{"compound": "CoCu", "space_group": "No. 194", "system": "(0001) biaxial strain, ε = +1%", "method": "GGA-PBEsol", "lattice constant a [Å]": 2.488, "c-axis length [Å]": 8.287, "calculated density [g/cm3]": 9.160, "mean nearest-neighbour distance [Å]": 2.488, "shortest Cu–neighbor distance in the first coordination shell [Å]": 2.488, "distance from Cu to its farthest first-shell neighbor [Å]": 2.521}
{"compound": "ZnSnO3", "space_group": "R32", "method": "LDA+U", "bulk elastic modulus [GPa]": 187}
{"compound": "CuTlO2", "space_group": "No. 194", "method": "GGA-PBEsol", "average volume per atom [A^3/atom]": 15.3}
{"compound": "PtS2 (platinum disulfide)", "space_group": "No. 164", "system": "(0001) biaxial strain, ε = +2%", "method": "MACE-MPA-0+D3(BJ) (machine-learned potential)", "lowest zone-center optical phonon frequency (negative if imaginary) [1/cm]": 270.8}
{"compound": "InSc3N4", "space_group": "No. 25", "system": "(001) biaxial strain, ε = +3%", "method": "GGA-PBE", "hole eff. mass (directional harmonic avg.) [m₀]": 0.380, "E(ε) − E(0) [meV atom⁻¹]": 14.42, "direction-averaged in-plane stress σip (positive for tension) [GPa]": 5.331}
{"compound": "FeSiAs", "space_group": "F-43m", "method": "GGA-PBEsol", "lowest zone-center optical phonon frequency (negative if imaginary) [1/cm]": 229.9}
{"compound": "B1 lithium bromide", "system": "at 6 GPa", "method": "rSCAN", "average volume per atom [A^3/atom]": 17.7, "experiment": "LiBr (Fm-3m) at ambient pressure: volume = 20.81 Å³/atom (diffraction)"}
{"compound": "Na6Sn2S7", "space_group": "No. 15", "system": "(100) biaxial strain, ε = -1.5%", "method": "GGA-PBE", "lattice constant a [Å]": 9.797, "cell length b [Å]": 10.68, "c-axis length [Å]": 15.16, "calculated density [g/cm3]": 2.600, "mean nearest-neighbour distance [Å]": 2.583, "shortest Sn–neighbor distance in the first coordination shell [Å]": 2.386, "experiment": "Na6Sn2S7 (C2/c): a = 9.395, b = 10.719, c = 15.671 Å (structure determination, on the paper's own axes)"}
{"compound": "HfWO5", "space_group": "No. 107", "method": "r2SCAN+rVV10", "formation energy from the elements [eV atom⁻¹]": -2.78}
{"compound": "GeSc2Te4", "space_group": "No. 160", "method": "rev-vdW-DF2", "density of states within about 0.2 eV of the Fermi energy [states/eV per atom]": 0.224}
{"compound": "Ti3Nb3C4", "space_group": "P3m1", "method": "r²SCAN", "density of states within about 0.2 eV of the Fermi energy [states/eV per atom]": 0.642}
{"compound": "antiperovskite Fe3RhN", "method": "LDA (VWN)", "density of states within about 0.2 eV of the Fermi energy [states/eV per atom]": 1.122, "spin polarization near EF [%]": -19.65, "maximum spin magnetic moment on a single atom [Bohr magnetons]": 2.372}
{"compound": "indium antimonide-I", "method": "r²SCAN", "lattice constant a [Å]": 6.556, "calculated density [g/cm3]": 5.578, "mean nearest-neighbour distance [Å]": 2.839, "shortest In–neighbor distance in the first coordination shell [Å]": 2.839, "distance from In to its farthest first-shell neighbor [Å]": 2.839, "experiment": "a = 6.45 Å, density = 5.78 g/cm³ (300 K)"}
{"compound": "WAl12", "space_group": "No. 204", "method": "GGA-PBE", "average volume per atom [A^3/atom]": 16.8}
{"compound": "Ga5Al3Se8", "space_group": "No. 156", "method": "PBE+D3(BJ)", "average volume per atom [A^3/atom]": 24.5}
{"compound": "LaAg5", "space_group": "No. 191", "method": "MACE-MPA-0 (machine-learned potential)", "elastic constant C44 [GPa]": 22.30, "Poisson's ratio from the Hill-averaged bulk and shear moduli": 0.325, "longitudinal sound velocity vl (polycrystalline) [km/s]": 3.445, "S-wave velocity of the polycrystalline material [km/s]": 1.753, "Debye temperature from elastic constants [K]": 208.7}